Formula, Space group, Theory, Average volume per atom [A^3/atom], experiment
CaZnSn, P6₃/mmc, r²SCAN, 25.1, CaZnSn (P63mc): volume = 23.86 Å³/atom (diffraction)